Computed values

formula  space group  system  theory  remark  result  expt.
Sr2ZrSnO6  Amm2, No. 38  -  HSE06@PBE  -  calculated Eg^dir 5.552 eV  -
SnPtSe4  P2/c, No. 13  under uniaxial strain of -0.8% in the [010] direction  rev-vdW-DF2  -  unit cell dimension a 5.867 Å; b 7.579 Å; unit cell dimension c 6.554 Å; ρ 7.213 g/cm3; mean nearest-neighbour distance 2.565 Å; shortest Sn nearest-neighbour distance 2.715 Å  -
Al3Fe  Pm-3m, No. 221  -  r2SCAN meta-GGA  doubtful  density of electronic states g(E) within roughly 0.2 eV on either side of the Fermi level 0.663 states/eV per atom; average band velocity magnitude at EF 4.120 10⁵ m/s  -
TaWCN  Pmm2, No. 25  -1% equibiaxial strain in (001)  DFT (PBEsol)  -  density of electronic states g(E) within roughly 0.2 eV on either side of the Fermi level 0.093 states/eV per atom; strain energy Es 6.015 meV atom⁻¹; avg. in-plane stress (+ = tension) -9.023 GPa  -
CdSb  Pbca  +0.5% biaxial strain in the (001) plane  DFT (PBE)  -  V/N 30 Å³/atom  unstrained CdSb (Pbca): volume = 28.46 Å³/atom (diffraction)
pre-perovskite PbTiO3  -  +2.25% equibiaxial strain in (001)  DFT (PBE)  -  strain energy Es 3.571 meV atom⁻¹; avg. in-plane stress (+ = tension) 1.583 GPa  -
calcite-type ZnCO3  -  -  HSE06@PBE  -  calculated band gap Eg 5.8 eV  -
IrPtSi2  P21/m, No. 11  -1.5% equibiaxial strain in (100)  DFT (PBEsol)  -  unit cell dimension a 5.475 Å; b 3.497 Å; unit cell dimension c 5.944 Å; ρ 12.94 g/cm3; mean nearest-neighbour distance 2.395 Å; shortest Ir nearest-neighbour distance 2.380 Å  -
Ca2ZrTiO6  Pmm2  -  DFT (PBE)  -  lowest optical phonon frequency at Γ (imaginary shown as negative) 73.58 cm-1; relative permittivity εr (electronic contribution, averaged over directions) 4.416; isotropically averaged refractive index n(λ → ∞) 2.101  -
AgSn8Sb  C222, No. 21  -  DFT-LDA  -  calculated band gap Eg 0.0 eV  -
BaSrTi2O6  P4mm, No. 99  -  WC  -  effective mass of electrons 0.60 mₑ  -
Pd3Cu3Sb2  R-3m, No. 166  4 GPa  r2SCAN meta-GGA  -  unit cell dimension a 4.386 Å; unit cell dimension c 21.69 Å; ρ 10.39 g/cm3; mean nearest-neighbour distance 2.660 Å; mean bond length between the Sb site and its 14 nearest neighbours 2.874 Å  -
CoAgAl  I4mm, No. 107  -  MACE-MPA-0 (machine-learned potential)  without LO-TO splitting  highest optical phonon frequency at Γ 269 cm-1  -
CrTiCN  P4/mmm, No. 123  -  DFT (PBEsol)  -  K0 262 GPa  -
HfTe2  P-3m1  -  optB88-vdW  -  lowest optical phonon frequency at Γ (imaginary shown as negative) 76.22 cm-1  -
Ag3P  Pmm2, No. 25  -  r2SCAN meta-GGA  -  calculated band gap Eg 0.0 eV  -